- (101) Pd$_{4}$Te surface [P-42$_{1}$c], 7.9 Å slab: HSE06 calculated VBM–CBM gap 0.00 eV
- AuBa$_{4}$PSTe [Pm]: PBEsol calculated VBM–CBM gap 0.26 eV
- La2Ir2Au [P2/m]: PBEsol calculated VBM–CBM gap 0.00 eV
- AuInZr [F-43m]: HSE06 calculated VBM–CBM gap 0.69 eV
- TaPt2 [I4/mmm], (110) surface, 11.9 Å film: PBEsol calculated VBM–CBM gap 0.00 eV
- HgSTe$_{4}$Zn$_{4}$ [Imm2]: HSE06 calculated VBM–CBM gap 1.49 eV
- SrNiO3 [R-3m]: vdW-DF2 calculated VBM–CBM gap 0.00 eV
- pyrite-type MgTe2 [Pa-3], (110) surface, 12.4 Å film: HSE06@PBE calculated VBM–CBM gap 1.68 eV
- MoS$_{4}$Te$_{2}$W$_{2}$ [Cm], two-dimensional crystal, 1 monolayer: HSE12s calculated VBM–CBM gap 1.97 eV
- S$_{4}$SnTe [P2/m]: r2SCAN+D3(BJ)-ATM calculated VBM–CBM gap 0.91 eV
- La4RuAu [C2/c], (100) surface, 8.3 Å film: HSE06 calculated VBM–CBM gap 0.00 eV
- Cu$_{2}$O$_{3}$Zn [Pmmn]: vdW-DF3-opt2 calculated VBM–CBM gap 0.00 eV
- GeInSbTe$_{4}$ [R3m], two-dimensional crystal, 1 monolayer: HSE03 calculated VBM–CBM gap 0.65 eV
- NbPd$_{3}$Zn$_{2}$ [P4/mmm]: HSE06 calculated VBM–CBM gap 0.00 eV
- Br$_{4}$CoCr$_{3}$Te$_{4}$ [P1]: r2SCAN+rVV10 calculated VBM–CBM gap 0.15 eV
- (11-20) Al$_{2}$In$_{3}$PSb$_{4}$ surface [R3m], 4.4 Å slab: HSE06 calculated VBM–CBM gap 2.01 eV
- Mn$_{3}$S$_{4}$Sc [Pm-3m]: PBEsol (remark: not the ground state) calculated VBM–CBM gap 0.00 eV
- CrIr3 [Pmmn]: HSE06 calculated VBM–CBM gap 0.00 eV
- BaO$_{3}$Sb [C2/m]: rSCAN calculated VBM–CBM gap 0.92 eV; vs lab value: BaO3Sb (breathing-distorted cubic perovskite, Fm-3m): smallest direct gap = 2.54 eV (powder, 300 K, diffuse reflectance spectroscopy)
- (100) Cd$_{6}$SSe$_{4}$Te surface [C2], 6.5 Å slab: HSE06 calculated VBM–CBM gap 2.31 eV
- LuSn$_{2}$Zn [P4/nmm]: HSE06 calculated VBM–CBM gap 0.00 eV
- (010) NbNiTi surface [Ima2], 12.1 Å slab: optB86b-vdW calculated VBM–CBM gap 0.00 eV
- In4PAs3 [Cm]: rMS-RPBEl (remark: doubtful: the gap is so narrow that the bands may be crossed or inverted) calculated VBM–CBM gap 0.06 eV
- Mg$_{2}$Pb$_{2}$S$_{5}$Sn [R3m]: HSE06 calculated VBM–CBM gap 0.77 eV